Simulation summary

Crystal & Symmetry & Case & Functional & Remark & Result & experiment \\
\hline
Cu5Si & Cm & neutral Cu vacancy (site 1 of 5), 36-atom cell & DFT (PBEsol) & - & density of states within about 0.4 eV of the Fermi energy 0.308 states/eV per atom & - \\
Ta2WMo2 & Fmm2 & (010) surface, 9.1 Å film & MS0 & doubtful: it includes the strain energy of another functional's geometry & surface formation energy 2.93 J/m² & - \\
CdTe$_3$Zn$_2$(100) surface & Cmc2$_1$ & 6.6 Å thick & r2SCAN meta-GGA & - & surface formation energy 0.27 J/m² & - \\
Co4Ga3Al & P4/mmm & (110) surface, 4.0 Å film & PBEsol+SOC & - & total magnetic moment per atom 0.33 μB/atom & - \\
Mg$_4$NbRh$_5$ & P4/mmm & - & DFT (PBEsol) & - & B$_0$ 135 GPa & - \\
Fe$_3$NiPt$_2$(101) surface & P4/mmm & 10.3 Å thick & vdW-DF-cx & - & density of states within about 0.2 eV of the Fermi energy 0.885 states/eV per atom; spin polarisation in the vicinity of the Fermi level -57.90 %; largest local magnetic moment (spin contribution) 3.071 μB & - \\
Au$_4$RuSc$_5$ & P4/mmm & lutetium replacing scandium (site 1 of 3), 5% Lu doping & DFT (PBEsol) & doubtful: the k-mesh, or the interpolation on it, may be too coarse & density of states within about 0.4 eV of the Fermi energy 0.714 states/eV per atom & - \\
B$_2$BaO$_6$Sc & R$\bar{3}$ & - & OFR2 & - & density of states within about 0.4 eV of the Fermi energy 0.473 states/eV per atom & - \\
B$_2$O$_6$PbZr & R$\bar{3}$ & bismuth replacing lead, site fraction 1/7 & DFT (PBEsol) & - & substitution energy 2.52 eV & - \\
Al$_2$CMo$_3$ & P4$_1$32 & - & optB86b-vdW & - & density of states within about 0.4 eV of the Fermi energy 0.676 states/eV per atom & - \\
TaTe$_2$ & P$\bar{6}$m2 & 2D slab, 1 ML & DFT-LDA & - & work function 5.22 eV & - \\
B1 PuSb & - & - & DFT (PBEsol) & - & total magnetic moment per atom 2.50 μB/atom & saturation moment per atom 0.34 μB (single crystal, 5 K, SQUID magnetization) \\